First-principles data

According to LDA, neutral Al on the Ir site in cubic AlIr$_{3}$ [Pm$\bar{3}$m] (calculated in a cell of 32 atoms) has a density of states N(E) averaged over approximately E$_{F}$ ± 0.4 eV of 0.928 states/eV per atom.

According to PBEsol, a (11$\bar{2}$0)-oriented surface of trigonal In$_{3}$P$_{2}$Sb [P3m1] (4.3-Å-thick slab) has a surface energy of 0.43 J/m².

At the MACE-MPA-0 (machine-learned potential) level, rhombohedral PbSn$_{2}$Cd$_{3}$Au$_{9}$ [R3] shows a mean atomic volume of 22.4 Å3/atom.

According to PBEsol, a 2D sheet of orthorhombic ZrTe$_{5}$ [Cmcm] (2-layer slab) (remark: doubtful: the k-points may have missed a band edge, or a crossing of bands) has an E$_{vac}$ − E$_{CBM}$ of 4.46 eV.

According to r2SCAN, monoclinic ordered LiTa$_{0.5}$Nb$_{0.5}$O$_{3}$ [C2] (remark: doubtful) has a direction-averaged hole mass m$_{h}$ (harmonic mean) of 1.456 m0.

According to PBEsol, a (111)-oriented surface of L12 Pt$_{3}$Ti (6.8-Å-thick slab) has a nearest-neighbor distance averaged over all atoms of 2.691 Å, a height difference between the highest and lowest nuclei in the film of 4.444 Å and a shortest nearest-neighbor distance of 2.682 Å.

At the PBE level, a (100)-oriented surface of rutile VO$_{2}$ (6.9-Å-thick slab) shows a nearest-neighbor distance averaged over all atoms of 1.842 Å, a height difference between the highest and lowest nuclei in the film of 6.540 Å and a shortest nearest-neighbor distance of 1.788 Å.

At the PBEsol level, a 2D sheet of trigonal ReSSe [P$\bar{3}$m1] (2-layer slab) shows a WF of 4.14 eV.

According to PBE, a (001) film of FeCoNi (about 12 Å thick (on the ordered crystal's own axes), with Mo for the outermost Fe) has a density of states N(E) averaged over approximately E$_{F}$ ± 0.2 eV of 1.153 states/eV per atom, a spin polarisation near the Fermi level of -35.32 % and a highest spin moment of any atom of 2.778 μ_B.

According to PBE, rhombohedral Al$_{4}$C$_{3}$ [R$\bar{3}$m] (remark: doubtful: it includes the strain energy of another functional's geometry) has an E$_{f}$ of -0.12 eV/atom. Experiment gives it a formation enthalpy of -223.4 kJ/mol (powder, 298.15 K, oxygen bomb combustion calorimetry).

At the PBEsol level, As substituting for S (4-fold site) in a sheet of HfS$_{3}$ (8.33% As doping) shows a thickness d from the bottommost to the topmost atom of 5.949 Å, an average distance from the dopant site to its 4 nearest neighbors of 2.711 Å and a relative change in area per atom of 0.054 %.

According to PBE+D3(BJ), A7 P has a lattice constant a of 3.426 Å, a lattice parameter c of 8.804 Å, a crystallographic density D$_{x}$ of 3.448 g/cm³, a nearest-neighbor distance averaged over all atoms of 2.295 Å and a mean interatomic distance between phosphorus and its 3 nearest neighbouring atoms of 2.295 Å. Measurements on P (white (cubic), I-43m) find a density of 1.82 g/cm³.